DFT results

GGA-PBE predicts that the neutral Sn self-interstitial in Zr2Sn2S7Se (Cm) (24-atom cell, from the pure elements) has a defect formation energy of -0.78 eV.

In experiments on CsCl (Pm-3m), the formation enthalpy is -443.1 kJ/mol, or -2.296 eV/atom (298.15 K, evaluated thermochemical data). PBE+D3(BJ) gives α-CsCl (Pm-3m) (remark: doubtful: it includes the strain energy of another functional's geometry) an energy of formation of -2.11 eV/atom.